Calculated properties

According to GW (G0W0@r²SCAN), LiGe2N3 (Cmc21) (start: r²SCAN) has a calculated E_gap of 4.78 eV. As measured, it has a band gap of 4.16 eV.

According to GGA-PBE, LiYSi (P-62m) has a volumetric mass density of 3.42 g/cm^3, a decomposition energy ΔEd (compound minus competing phases) of -49 meV/atom, a cohesive energy per atom of 4.07 eV atom⁻¹ and a N(EF) of 0.08 per eV per atom.

According to GGA-PBE, sulvanite VCu3S4 has a compression modulus of 42 GPa.

According to HSEsol, WZ AlAs has a calculated minimum direct band gap of 2.50 eV, a volumetric mass density of 3.75 g/cm^3 and a decomposition energy ΔEd (compound minus competing phases) of 5 meV/atom. As measured, AlAs (F-43m) has a density of 3.73 g/cm³ (300 K). As measured, AlAs (cubic, F-43m) has a smallest direct gap of 2.95 eV.